Computed values

compound; symmetry; system; method; remark; top zone-centre optical mode [cm-1]; measured
Ag₂HgS₂SeSnTe; P1; -; r²SCAN; without LO-TO splitting; 323; -
BaAuAs; P-6m2; -; r²SCAN; without LO-TO splitting; 138; -
Cl₆K₂S; Fm3̄m; -; PBEsol; without LO-TO splitting; 360; -
MoO₆TiV₂; R3; -1.2% biaxial strain in the (11-20) plane; PET-OMat-S (machine-learned potential); without LO-TO splitting; 632; -
Ca₃OSi; Imma; +1% biaxial strain in the (001) plane; PET-MAD-S 1.6 (machine-learned potential); without LO-TO splitting; 391; -
Ba₃MgO; Pm3̄m; -1% biaxial strain in the (001) plane; SOGGA; without LO-TO splitting; 145; -
MgPd₂Pt; P4/mmm; +2% biaxial strain in the (001) plane; vdW-DF-cx; without LO-TO splitting; 278; -
V3Mo3Pd2; R32; -; PBEsol; without LO-TO splitting; 279; -
scheelite-type CaMoO4; I41/a; +1.5% uniaxial strain along [110]; r²SCAN; without LO-TO splitting; 893; unstrained CaMoO4 (I41/a): highest zone-centre phonon 877 cm⁻¹ (Raman spectroscopy)
CCrTa; P3m1; -; PBEsol; without LO-TO splitting; 685; -
Li2SOH2; Pmn21; -; PBEsol; without LO-TO splitting; 3576; -
Bi₂Ge₃Se₂Te₄; R3m; -; rVV10; without LO-TO splitting; 177; -
Ba₂MgS₃; P3̄m1; -; PET-MAD-S 1.6 (machine-learned potential); without LO-TO splitting; 304; -
RhGa; Pm-3m; on the lattice of CoGa; HSE06; without LO-TO splitting; 282; -
CuMo₂Nb; P4/mmm; -; HSE06; without LO-TO splitting; 267; -
GeNi₂; P6₃/mmc; +2% biaxial strain in the (0001) plane; HSE06; without LO-TO splitting; 275; -